Simulation summary

compound, symmetry, method, remark, energy of formation [eV per atom], experiment
NbPt3, P21/m, revPBE+D3, -, -0.69, -
α-molybdic anhydride, "Pnma, #62", r²SCAN+D3, D3 may have made this false, -2.04, "formation enthalpy = -745.3 kJ/mol (298 K, Kubaschewski thermochemical tables)"
cementite-type Pd3Si, -, AM05, -, -0.67, formation enthalpy = -253 kJ/mol (298 K)
clathrate-I Cu3Ba4Ge20, -, vdW-DF3-opt2, -, -0.32, -
half-Heusler MnNiSb, F-43m, vdW-DF2, -, -0.09, -
VNa3B6O13, "P2_12_12_1, #19", optB86b-vdW, -, -2.49, -
iridarsenite (iridium diarsenide), "P2_1/c, #14", rVV10, -, -0.40, -
ottemannite ditin trisulfide, -, vdW-DF3-opt2, -, -0.48, "formation enthalpy = -63 kcal/mol, or -0.546 eV/atom (298 K)"
B1 barium monosulfide, -, vdW-DF2, -, -2.37, formation enthalpy = -442 kJ/mol (cubic)
dimercury sulfate (Hg2SO4), "P2/c, #13", PBE+D3, -, -0.97, formation enthalpy = -743.09 kJ/mol (298 K)
PbSiO3, P2/c, optB86b-vdW, -, -2.28, formation enthalpy = -273.83 kcal/mol (alamosite)
KIO4, I41/a, B3LYP, -, -0.62, formation enthalpy = -467.2 kJ/mol (298 K)
rhombohedral lanthanum aluminium oxide, -, revPBE, -, -3.09, "formation enthalpy = -1801.6 kJ/mol, or -3.7345 eV/atom (perovskite, 298 K)"
calcium ferrite-type strontium indium oxide, -, r2SCAN, -, -2.25, -
KAl3(SO4)2(OH)6, R-3m, PBE+D3, -, -1.89, "formation enthalpy = -2.0608 eV/atom (alunite, 298 K)"
Rh3Th7, "P6_3mc, #186", B3LYP, -, -0.80, "formation enthalpy = -757.3 kJ/mol (hexagonal, 298 K)"